Formula & Symmetry & Case & Functional & Remark & Result & lab value \\
\hline
Ga4AsSb3 & Amm2 & - & PET-MAD-S 1.6 (machine-learned potential) & - & ΔE_f -0.27 eV/atom & - \\
B20 CoGe & P2₁3, cubic & - & HISS & - & calculated energy band gap 0.00 eV & band gap 0 eV (metallic, no gap) \\
NiSrP & P6̄m2, hexagonal & lattice fixed to that of SrPtP & DFT-LDA & doubtful & total magnetic moment per atom 0.00 μB per atom & - \\
AuAgRu₄Y₆ & I4/mmm, tetragonal & - & r2SCAN meta-GGA & - & density 8.262 g/cm^3; nearest-neighbor distance averaged over all atoms 2.952 angstrom; lattice parameter a 4.860 angstrom; c lattice constant 21.15 angstrom; mean Au–neighbor distance (14 nearest neighbors) 3.272 angstrom; mean Ag–neighbor distance (14 nearest neighbors) 3.271 angstrom & - \\
Mg3Cu2ZnSi2 & P3m1 & - & PET-OMat-S (machine-learned potential) & without LO-TO splitting & highest Γ-point phonon frequency 318 cm^-1 & - \\
Bi₂AgK₂Rb₃ & R3̄m, rhombohedral & - & revPBE0 & - & atomic volume 43.8 Å^3/atom & - \\
MoNaCl₆ & R3̄, rhombohedral & under uniaxial strain of +2% in the [0001] direction & r2SCAN meta-GGA & - & total magnetic moment per atom 0.12 μB per atom & - \\
Al₃V₂ & C2/m, monoclinic & under uniaxial strain of +1% in the [001] direction & MN15-L & - & density of states N(E) averaged over approximately E_F ± 0.2 eV 0.326 states/eV per atom & - \\